Simulation summary

Within r2SCAN+rVV10, ScBi3Ru2O9 (space group C2/m) (at 20 GPa) is found to have a net magnetic moment μ of 0.14 μB/atom.
Within LDA, GaFe<sub>5</sub> (space group #123) (on the lattice of Fe5Si) is found to have a net magnetic moment μ of 1.86 μB/atom.
Within rMS-RPBEl, InSmTe<sub>2</sub> (space group #166) is found to have a net magnetic moment μ of 1.38 μB/atom.
Within LAK, Pt<sub>4</sub>RuTa (space group #216) is found to have a net magnetic moment μ of 0.26 μB/atom.
Within HLE17, Al<sub>5</sub>CoMn<sub>4</sub> (space group #123) is found to have a net magnetic moment μ of 1.19 μB/atom.
CoRbF<sub>3</sub> (space group #164) was studied in r2SCAN, where its net magnetic moment μ equals 0.40 μB/atom.
AlFeSrSe<sub>4</sub> (space group #125) (at 3 GPa) was studied in PBEsol, where its net magnetic moment μ equals 0.65 μB/atom.
Within LDA, PuNTe (space group #129) (+1% biaxial strain in the (001) plane) is found to have a net magnetic moment μ of 1.15 μB/atom.
Within HSE06, Co<sub>4</sub>Cu<sub>5</sub>Pt (space group #156) is found to have a net magnetic moment μ of 0.75 μB/atom.
Cr<sub>2</sub>ZrGe<sub>2</sub> (space group #139) (at 7.5 GPa) was studied in optB86b-vdW, where its net magnetic moment μ equals 0.00 μB/atom.
Within PBEsol, SmAu₂Ge₂ (space group I4/mmm, tetragonal) is found to have a net magnetic moment μ of 1.15 μB/atom.
Within rSCAN, MnNaRbH<sub>6</sub> (space group #216) is found to have a net magnetic moment μ of 0.33 μB/atom.
In experiments on FeBiO3 (perovskite), the saturation moment per atom is 0.01 μB (in a saturating field, 5 K, weak ferromagnetism of canted antiferromagnet, epitaxial film, SQUID magnetometry). tetragonal FeBiO<sub>3</sub> was studied in r2SCAN, where its net magnetic moment μ equals 0.00 μB/atom.
Fe2PdMn6 (space group C2/m) (+1.6% biaxial strain in the (001) plane) was studied in r2SCAN (remark: not the ground state; doubtful), where its net magnetic moment μ equals 1.15 μB/atom.
Within optB86b-vdW+U+SOC, MnK<sub>2</sub>CsO<sub>4</sub> (space group #121) is found to have a net magnetic moment μ of 0.25 μB/atom.
Within N12, MoNiO<sub>4</sub> (space group #63) (spins up-up-down-down) is found to have a net magnetic moment μ of 0.00 μB/atom.
Within PBEsol+SOC, CuPt<sub>6</sub>Cr (space group #225) is found to have a net magnetic moment μ of 0.25 μB/atom.
NiPt<sub>2</sub>Rh<sub>3</sub>Fe<sub>2</sub> (space group #38) was studied in r2SCAN, where its net magnetic moment μ equals 1.17 μB/atom.
MnCr2SiSe6 (space group R3) (+1% biaxial strain in the (0001) plane) was studied in LDA, where its net magnetic moment μ equals 1.09 μB/atom.
RbSbV<sub>2</sub>O<sub>6</sub> (space group #121) (at 6 GPa) was studied in PBEsol, where its net magnetic moment μ equals 0.03 μB/atom.
When Mn2PdIn (F-43m) is measured, the saturation moment per atom is 0.115 μB (polycrystal, 2 K, SQUID magnetometry). Within MS-PBEl, Mn2PdIn (space group F-43m) is found to have a net magnetic moment μ of 0.07 μB/atom.
Ni<sub>3</sub>Ru<sub>5</sub> (space group #229) was studied in HISS, where its net magnetic moment μ equals 0.61 μB/atom.
Measurements on unstrained NiTiO3 (R-3) find a saturation moment per atom of 0.446 μB (in a saturating field, 1.5 K, pulsed-field magnetisation). Within r2SCAN, ilmenite NiTiO3 (space group R-3) (+2% uniaxial strain along [0001], other dimensions held) is found to have a net magnetic moment μ of 0.40 μB/atom.
SnFe<sub>2</sub> (space group #164) (spins ferromagnetic) was studied in r2SCAN, where its net magnetic moment μ equals 1.54 μB/atom.